Calculated properties

Within PBEsol, Y3AlO6 (R3, No. 146) is found to have a formation energy of -3.5 eV atom⁻¹.

La2Rh4FeBi3 (P-4m2) was studied in r²SCAN+SOC (remark: not the ground state), where its magnetic moment equals 0.3 Bohr magnetons per atom.

When Ca3SiO (Imma) is measured, the band gap is 0.87 eV (powder, diffuse reflectance). Within HSE06, Ca3SiO (Imma, No. 74) is found to have a calculated lowest direct bandgap of 0.618 eV.

Within PBEsol, Zn7Cu (Fmmm) is found to have an atomic volume of 14 Å3/atom.